At the HSE06+BSE level, B1 aluminum nitride (biaxially strained by -0.5% in the (001) plane) shows a refractive index at 589 nm with excitons of 2.381. As measured, unstrained AlN (P63mc) has a refractive index of 2.1 (infrared).
At the DFT (r2SCAN) level, MgNiP (magnesium nickel phosphide) in I4/mmm shows a resistivity times mean free path, ρλ (along c) of 40.84 10⁻¹⁶ Ω m².
According to DFT (r2SCAN), ordered Cd₀.₆Hg₀.₄Te in I4̄m2 has a theoretical smallest direct gap of 0.413 eV.
According to DD-r2SCANH, RbB₂NbO₆ in R3̄ has a theoretical smallest direct gap of 5.333 eV.
According to TASK, MgHg₂Cl₆ (magnesium mercury chloride) in C2/m (remark: doubtful) has a hole mass (harmonic mean over directions) of 2.250 m_e.
According to DFT (r2SCAN), cadmium sulfide in I4/m (remark: without LO-TO splitting) has a top optical phonon of 338 cm⁻¹. As measured, CdS (F-43m) has a highest zone-centre phonon of 246 cm⁻¹ (film, 4.1 nm, 100 K, in situ resonant Raman).
At the DFT (PBEsol) level, Cd3SnS4 in I-42m (on the lattice of Cd3SnSe4) shows a static permittivity of 13.8.
At the DFT (r2SCAN) level, AlInGaBAs4 in Pm shows an energy of formation of -0.24 eV per atom.